First-principles data

crystal  symmetry  system  experimental value  method  remark  result
Cu2ZnTiS4  Pmn21  -  -  WC  doubtful: it includes the strain energy of another functional's geometry  ΔHf -0.77 eV/atom
zinc-blende GaSb  -  -  a = 6.096 Å (zincblende, 300 K)  GGA-PBEsol  -  cell parameter a 6.111 Å
BeMg₃C₄N₈  I222  -  -  PET-OMat-S (machine-learned potential)  -  modulus of rigidity (Hill average) 18.87 GPa; VRH-averaged elastic modulus E 52.37 GPa; frequency of the highest optical mode at Γ in the computed cell 2166 1/cm; mixing energy relative to BeCN₂ and MgCN₂ in the I-4m2 structure -4.792 meV per atom; Poisson's ratio νH in the Hill approximation 0.388; speed of sound (longitudinal, polycrystalline) 7.282 km/s
NaK₃P₂O₆F₂  P-3m1  neutral antisite Na on the K sublattice (Na_K) (6-fold site), 42 atoms per supercell  -  BEEF-vdW  -  calculated largest eigenvalue gap in the neighborhood of the Fermi level 4.866 eV; calculated E_LUMO − E_HOMO 4.866 eV
Mo2NiAl9  P1  neutral Mo-on-Al antisite (site 5 of 5), 36-atom cell, from the pure elements  -  GGA-PBEsol  -  E_f 0.67 eV
Mo₆Nb₂CN₇  P3m1  -  -  WC  -  N(E) within ~0.4 eV of EF 0.333 states/eV per atom
CrCuSr₂O₃S  P4/nmm  -  -  r2SCAN meta-GGA  -  total magnetic moment per atom 0.38 Bohr magnetons per atom
Ga₄HgSb₄Te  R3m  -  -  r2SCAN meta-GGA  -  ΔHf -0.22 eV/atom
GaIn₅P₂Sb₄  Cm  -  -  M06-SX  -  calculated energy gap 0.23 eV
Sn₂FeNb₆  P31m  Cd replacing Sn (Cd_Sn), 1 of 6 replaced  -  PET-OMAD-S (machine-learned potential)  -  substitution energy E_sub 1.15 eV
davemaoite (CaSiO₃)  Pm-3m  Co replacing Ca (Co_Ca), 1 of 7 replaced  -  GAM  doubtful: it includes the strain energy of another functional's geometry  substitution energy E_sub 6.55 eV
(100)-oriented AlCoLa surface  Pbcm  11.1-Å-thick slab  -  r2SCAN meta-GGA  -  mean nearest-neighbour (NN) spacing 2.544 Å; film thickness (nucleus to nucleus) 9.564 Å; minimum interatomic distance 2.471 Å
Ta4WCr  P4/mmm  -  -  GGA-PBEsol  -  bulk elastic modulus 229 GPa
RhMnCaP₂  I-4m2  neutral vacant Rh site (Vac_Rh), 25 atoms per supercell  -  r2SCAN meta-GGA  -  mean outward relaxation of the nearest neighbours around the defect -0.223 Å; maximum host-atom displacement Δr_max 0.244 Å
TaLaN₂O  Pmc2₁  -  TaLaN2O (phase not stated): optical gap = 2.0 eV (powder, diffuse reflectance onset)  PBE0  -  calculated largest eigenvalue gap in the neighborhood of the Fermi level 2.679 eV; calculated E_LUMO − E_HOMO 2.679 eV
(010)-oriented CuAuRb₂Te₂ surface  C2/m  8.1-Å-thick slab  -  HISS+SOC  -  calculated minimum direct band gap 0.848 eV
Ge₂Si  I4₁/amd  neutral vacant Ge site (Vac_Ge), Ge-rich case, periodic cell with 30 atoms  -  SCAN  -  E_f 3.60 eV
IrN2  P21/c  (001) surface, 4.6 Å film  -  r2SCAN meta-GGA  -  calculated energy gap 0.00 eV
(110)-oriented cubic BiRb₃ surface  -  9.5-Å-thick slab  -  r2SCAN meta-GGA  -  surface energy per unit area 0.26 J m⁻²
Zr3CuAl3Ge2  P-62m  Si substituting for Ge, 1 in 6  -  r2SCAN meta-GGA  -  N(E) within ~0.4 eV of EF 0.335 states/eV per atom
AlGa₅As₃Sb₃  Pm  neutral antisite Al on the Ga sublattice (Al_Ga) (site 5 of 5), 24 atoms per supercell  -  r2SCAN meta-GGA  -  mean outward relaxation of the nearest neighbours around the defect 0.001 Å; maximum host-atom displacement Δr_max 0.008 Å
Zn₅MgSTe₅  Pm  -  -  SevenNet-l3i5+D3(BJ) (machine-learned potential)  -  bulk elastic modulus 51 GPa
RhIr₂Cr  I-4m2  -  -  HSE06 hybrid DFT  doubtful: it includes the strain energy of another functional's geometry  ΔHf -0.11 eV/atom
C15 Cr₂Nb  Fd-3m  Cu replacing Nb (Cu_Nb), 1 of 8 replaced  -  SG4  -  N(E) within ~0.4 eV of EF 0.919 states/eV per atom